Computed values

We ran GGA-PBE on cubic antiperovskite Ca3SbN and found that its density is 3.69 g/cm³ and its cohesive energy is 3.84 eV/atom.
We ran GGA-PBE on Co5Pt (space group P-62m) and found that its formation energy is -0.04 eV/atom.
We ran r²SCAN on CoPO4 (space group P3121) and found that its density is 3.16 g/cm³ and its cohesive energy is 5.09 eV/atom.
When AgNiF3 (space group R-3) is calculated with HSE, the band gap by HSE06 is 3.50 eV.
We ran r2SCAN+U on Fe(OH)F2 (space group I4122) and found that its density is 2.56 g/cm³ and its energy above competing phases is 27 meV/atom.
When Ta2Te3 (space group C2/m) is calculated with r²SCAN, the volume is 27.7 Å³/atom. In the lab, Ta2Te3 (C2/m) shows a volume of 25.83 Å³/atom (diffraction).
We ran r2SCAN+rVV10 with independent particles and HSE06's gap on Pb2InBr5 (space group I4/mcm) (gap: HSE06, wavelength: 589, thickness: 500) and found that its electronic permittivity by independent particles is 5.81.
We ran r²SCAN on Ta3Pb (space group Pm-3n) and found that its magnetic moment is 0.00 μB/atom.
When LuOF (space group R-3m) is calculated with HSE, the calculated least direct gap is 6.96 eV and the density is 9.28 g/cm³.
We ran DD-r2SCANH with spin-orbit coupling on tetragonal GeO2 and found that its excess of the least direct gap over the band gap by DD-r2SCANH is 0.00 eV.
We ran GGA-PBE on LiLaAs2 (space group P4/nmm) and found that its formation energy is -1.04 eV/atom.
When TlCu7Se4 (space group Cm) is calculated with r²SCAN, the formation energy is -0.18 eV/atom.
We ran r2SCAN+rVV10 on MnAs2S4 (space group C2/c) and found that its density is 3.34 g/cm³, its energy above competing phases is 63 meV/atom and its cohesive energy is 3.50 eV/atom.
We ran r2SCAN+rVV10 on Li4PrZnSb3 (space group R3m) and found that its density is 5.03 g/cm³ and its energy above competing phases is 30 meV/atom.
We ran r2SCAN+rVV10 on Mn2ZnAl2P4 (space group P3m1) and found that its magnetic moment is 0.00 μB/atom.
When VF2 (space group Pa-3) is calculated with r2SCAN+U (remark: the magnetic order is undecided), the largest atomic moment is 2.31 μB, the magnetisation is 1.03 T and the lead of parallel spins over the best other order is 0.0 meV per magnetic atom.
We ran HSE on Hg2HfF6 (space group C2/m) and found that its magnetic moment is 0.00 μB/atom.
When Cs3Mo2F9 (space group R3m) is calculated with r2SCAN+U, the calculated band gap is 4.77 eV.
We ran PBEsol+DMFT at 600 K with a fixed double counting on Co7Se8 (space group P-3m1) (double counting: fixed, kelvin: 600) and found that its magnetic ions' share of the states at the poorer edge of the gap by DMFT, taken as 0 if there is no gap or a wide band sets it is 0.0 %.
We ran r2SCAN+rVV10 on Na4CuO4 (space group I4/m) (remark: the magnetic order is undecided) and found that its largest atomic moment is 0.23 μB, its magnetisation is 0.10 T and its lead of parallel spins over the best other order is 0.8 meV per magnetic atom.
When LiRhF6 (space group R-3) is calculated with r²SCAN, the energy to give off F2 is 2.10 eV per molecule and the mass that the first step gives off as F2 is 12.7 %.
We ran r²SCAN on Li9BeGe2 (space group P6/mmm) and found that its formation energy is -0.21 eV/atom.
When RbTlMo2O8 (space group P-3) is calculated with HSE, the calculated least direct gap is 4.73 eV.
When KMn2InTe4 (space group I-42m) is calculated with r2SCAN+rVV10, the formation energy is -0.60 eV/atom.